BaCl2, (001) film, about 9 Å thick by DFT (PBEsol) -> valence band maximum below the vacuum level 6.9 eV
vanadium niobium oxide (VNbO4) (I41md, no. 109), (110) surface, film 4.7 angstroms in thickness by r2SCAN+rVV10 -> valence band maximum below the vacuum level 5.6 eV
(001)-oriented PtPdSe2S2 surface (P21/c, no. 14), film 11.3 angstroms in thickness by DFT (PBE) -> valence band maximum below the vacuum level 4.6 eV
(110)-oriented ordered Mg0.5Cd0.5S surface (P4/mmm, no. 123), film 13.3 angstroms in thickness by DFT (PBE) -> valence band maximum below the vacuum level 4.8 eV
MgGeO3 (C2/m), (100) surface, 12.4 Å film by RPBE -> valence band maximum below the vacuum level 7.6 eV
(11-20)-oriented HfSiC2 surface (P3m1, no. 156), film 8.4 angstroms in thickness by HSE06@PBE -> valence band maximum below the vacuum level 4.2 eV
Sc2O3 (P-3m1), (0001) surface, 5.5 Å film by HSE06 hybrid DFT -> valence band maximum below the vacuum level 8.1 eV
(0001)-oriented α-quartz germanium oxide surface (P3221, no. 154), film 9.5 angstroms in thickness by PBE+D3(BJ) -> valence band maximum below the vacuum level 8.3 eV
BiSbSeTe2 (R3m, no. 160), 2D slab, number of layers: 2 by HSE06@PBE (remark: doubtful) -> valence band maximum below the vacuum level 4.9 eV
Cu2O (Pn-3m), (111) surface, 12.5 Å film by r2SCAN+rVV10 -> valence band maximum below the vacuum level 4.9 eV; vs experiment: ionisation energy = 5.54 eV (cuprite, simple cubic, (111) face, 300 K, photoemission with 6 eV laser light)
monoclinic indium(II) selenide, 2D slab, number of layers: 3 by rev-vdW-DF2 -> valence band maximum below the vacuum level 5.6 eV
Y2O3 (yttrium(III) oxide), film, in (100) orientation,, ~11 Å thick, outermost O replaced by Se by HSE06@PBE -> valence band maximum below the vacuum level 5.3 eV